Compound & Symmetry & System & Functional & Remark & Result & experimental value \\
\hline
TaNbN₂ & #174 & - & PET-OMat-S (machine-learned potential) & - & formation energy from the elements -1.12 eV per atom & - \\
ZrTaWC3 & P-3m1 & -1.6% uniaxial strain along [1-100] & GGA-PBEsol & - & cell volume per atom 11.1 Å3/atom & - \\
zinc blende scandium(III) nitride & #216 & - & GGA-PBEsol & without LO-TO splitting & ω_max(Γ) 502 cm⁻¹ & ScN (Fm-3m): highest zone-centre phonon = 340.7 cm⁻¹ (film, spectroscopic ellipsometry) \\
Y₂ScInN₄ & #119 & - & GGA-PBEsol & - & cell volume per atom 13.3 Å3/atom & - \\
HfTi₃O₈ & #21 & biaxially strained by -2% in the (001) plane & GGA-PBEsol & - & cell volume per atom 11.7 Å3/atom & - \\
Ta5C2N3 & R-3m & - & GGA-PBE & - & D_calc 14.67 g/cm³; mean nearest-neighbor separation 2.206 angstrom; a 3.151 angstrom; c 38.35 angstrom; mean distance between the tantalum site and the 6 closest atoms 2.224 angstrom & - \\
Bi₂Sb₄SeTe₈ & #8 & - & SevenNet-l3i5+D3(BJ) (machine-learned potential) & - & formation energy from the elements -0.19 eV per atom & - \\
LiBiO3 & R-3c & - & DFT-LDA & doubtful: it includes the strain energy of another functional's geometry & formation energy from the elements -1.50 eV per atom & - \\
AgAlPt₃O₈ & #160 & biaxially strained by +1% in the (0001) plane & GGA-PBEsol & - & ε⊥ (normal to the (0001) plane) -1.084 % & - \\
SiAsI & #156 & - & rev-vdW-DF2 & - & calculated electronic band gap 0.00 eV & - \\
In₂GaAlS₆ & #146 & ordered, space group R3, 88% unlike pairs & HSE06@PBE & - & calculated electronic band gap 1.76 eV & - \\
fcc titanium & - & - & spline MEAM (force field) & - & bulk modulus B0 99 GPa & Ti (P63/mmc): bulk modulus = 105.1 GPa (isothermal) \\
TaMoTe4 & - & sheet & GGA-PBE & - & formation energy from the elements -0.30 eV per atom & - \\
HfMo₃N₄ & #10 & (001)-plane biaxial strain: -3%, cell clamped out of plane & GGA-PBE & - & mean nearest-neighbor separation 2.155 angstrom; d_min(Mo–first shell) 2.134 angstrom; maximum first-shell Mo–neighbour separation r_max 2.187 angstrom & - \\
Cd₂SnSiO₆ & #146 & - & GGA-PBE & - & cell volume per atom 12.1 Å3/atom & - \\
CoNi₂Si₆ & #139 & [100] axis strained uniaxially by +1% & PET-OMAD-S (machine-learned potential) & - & cell volume per atom 12.8 Å3/atom & - \\
titanium(IV) selenide & - & 2D sheet & GGA-PBEsol & - & electronic density of states near the Fermi level (within about 0.2 eV) 0.310 states/eV per atom; mean 2D Young's modulus 61.31 N/m & - \\
silver antimony diselenide & #156 & - & GGA-PBE & - & calculated Eg^dir 0.581 eV & - \\
BaAlSiH & #156 & biaxially strained by +1% in the (101̄0) plane & GGA-PBE & - & E(ε) − E(0) 1.116 meV/atom; mean in-plane stress (negative in compression) 0.964 GPa & - \\
BaCaTi₂O₆ & #160 & - & rigid-ion Morse (force field) & doubtful & GH 95.30 GPa; E_Hill 240.5 GPa; C11 251.3 GPa; C12 126.8 GPa; C44 126.7 GPa; Poisson's ratio (Voigt–Reuss–Hill average) 0.262 & - \\
BaLa₃As₃S & #187 & - & RPBE & - & calculated Eg^dir 1.177 eV & - \\
CuCrNI & #160 & - & DFT-LDA & not the ground state & cell volume per atom 16.7 Å3/atom & - \\
NbO2 & I41/amd & - & vdW-DF2 & - & formation energy from the elements -2.81 eV per atom & NbO2 (I41/a): formation enthalpy = -790 kJ/mol \\
WMoS₄ & - & 2D sheet & GGA-PBEsol & - & valence band maximum below the vacuum level 5.82 eV & - \\
rutile-type tungsten(IV) oxide & - & - & r²SCAN & - & formation energy from the elements -2.01 eV per atom & WO2 (P21/c): formation enthalpy = -590 kJ/mol (298 K) \\
NiV2S4 & C2/m & - & GGA-PBE & - & a 12.20 angstrom; lattice parameter b 3.229 angstrom; c 5.853 angstrom; D_calc 4.627 g/cm³; mean nearest-neighbor separation 2.331 angstrom; conventional-cell β 116.0 deg & - \\
SnGeSi₂O₈ & #143 & biaxially strained by +2.4% in the (0001) plane & PBE+D3 & - & calculated Eg^dir 3.251 eV & - \\
dialuminum tritelluride & #164 & - & LDA (VWN) & - & electronic density of states near the Fermi level (within about 0.2 eV) 0.355 states/eV per atom & - \\
spinel Y₂CaS₄ & - & - & HSE06@PBE & - & calculated Eg^dir 3.636 eV & - \\
tantalum(IV) carbide & #194 & - & GGA-PBEsol & - & cell volume per atom 12.9 Å3/atom & TaC (Fm-3m): volume = 11.04 Å³/atom (diffraction) \\
Hg₅STe₄ & #139 & - & PET-MAD-S 1.6 (machine-learned potential) & - & lowest Γ-point phonon frequency excluding acoustic modes (imaginary reported as negative) -31.47 cm⁻¹ & - \\
zinc blende indium mononitride & - & - & LAK & - & total energy per atom referenced to the wurtzite (B4) structure 15.27 meV/atom & - \\